Computed values

ordered Hf0.25Zr0.5Ti0.25O2 [I-42m, #121], +1.6% [001] uniaxial strain, lateral dimensions fixed
functional: r2SCAN
theoretical band gap: 3.8 eV

LiBSe2 [P3m1, #156]
functional: r2SCAN0
theoretical band gap: 1.7 eV

PbFCl-type SrFBr, -2% strain applied along the [110] axis
functional: PBE
theoretical band gap: 5.0 eV

TiCoBi [F-43m, #216], in the unit cell of ZrCoBi
functional: rSCAN
theoretical band gap: 0.8 eV

arsenic anhydride [Fdd2, #43], biaxially strained by -1.2% in the (100) plane
functional: HSE06@PBE
theoretical band gap: 4.0 eV

Ba3Cd2As4 [C2/m], -1% biaxial strain in the (100) plane
functional: PBE
theoretical band gap: 0.0 eV

SrPb3 [Pm-3m], +1% biaxial strain in the (111) plane
functional: SCAN
theoretical band gap: 0.0 eV
expt.: unstrained SrPb3 (Pm-3m): band gap = 0 eV (a metal, no gap)

Mn2NiSi [I-4m2, #119]
functional: PBE
remark: doubtful
theoretical band gap: 0.0 eV

cinnabar-type mercury(II) selenide, biaxially strained by +1.5% in the (10-10) plane
functional: PBEsol
remark: doubtful
theoretical band gap: 0.6 eV
expt.: unstrained HgSe (F-43m): band gap = 0.0 eV (zero-gap material)

ordered Hf0.25Zr0.5Ti0.25Se2 [Amm2, #38]
functional: PBE
theoretical band gap: 0.3 eV

ordered Sn0.5Si1.5GeC [Amm2, #38], 3 GPa
functional: SCAN
theoretical band gap: 0.0 eV

ordered Sn0.125Ge0.875 [P3m1, #156], biaxially strained by +3% in the (0001) plane
functional: HSE03
theoretical band gap: 0.0 eV
expt.: Sn0.125Ge0.875 (alloy, Fd-3m): band gap = 0.46 eV (film, 295 K, photoluminescence peak)

iron platinum [Imm2, #44]
functional: PBE
theoretical band gap: 0.0 eV
expt.: FePt (P4/mmm): band gap = 0 eV (metallic, no gap)

artroeite (H2PbAlO2F3), biaxially strained by +2.4% in the (001) plane
functional: HSE06@PBE
theoretical band gap: 5.9 eV

W2TiGeSi5 [I4mm], +1% biaxial strain in the (001) plane
functional: PBEsol
theoretical band gap: 0.0 eV

disilver selenide [Pn-3m, #224]
functional: PBEsol
theoretical band gap: 1.4 eV
expt.: Ag2Se (β): band gap = 0.07 eV